Re4S4TeSe3 (R3m) by vdW-DF3-opt1 => calculated energy band gap 0.00 eV
Hf2MoS6 (R-3) by DFT-HSE06 => calculated energy band gap 0.00 eV
HfVSe2Te2 (P-3m1) by r2SCAN+D3(BJ) => calculated energy band gap 0.00 eV
ordered Ge0.5Si0.5O2 (Cmmm), +1.6% biaxial strain in (010), no Poisson relaxation by DFT-HSE06 => calculated energy band gap 4.76 eV
ScLiCs2Cl6 (Fm-3m) by GW (G0W0@HSE06) => calculated energy band gap 7.50 eV
Ga5AlAs2Sb4 (P3m1), on the lattice of Ga5AlP2Sb4 by DFT-HSE06 => calculated energy band gap 0.34 eV
InCuAu4 (C2/m) by DFT-HSE06 => calculated energy band gap 0.00 eV
4H-SnS2 (P6_3mc), 3 GPa by r2SCAN0 => calculated energy band gap 2.73 eV; vs observed: SnS2 (4-layer polytype, P63mc) at ambient pressure: band gap = 2.22 eV (optical absorption)
CuMgSr (P4/nmm) by HISS => calculated energy band gap 0.00 eV
CoIrNb (P6_3/mmc), [11-20] axis strained uniaxially by +3.6% by DFT-HSE06 => calculated energy band gap 0.00 eV
MnY2Zn3 (P4/mmm) by PBEsol+DMFT => calculated energy band gap 0.00 eV
AlMo2VC2 (P6_3/mmc), lattice fixed to that of TiMo2AlC2 by DFT (LDA) => calculated energy band gap 0.00 eV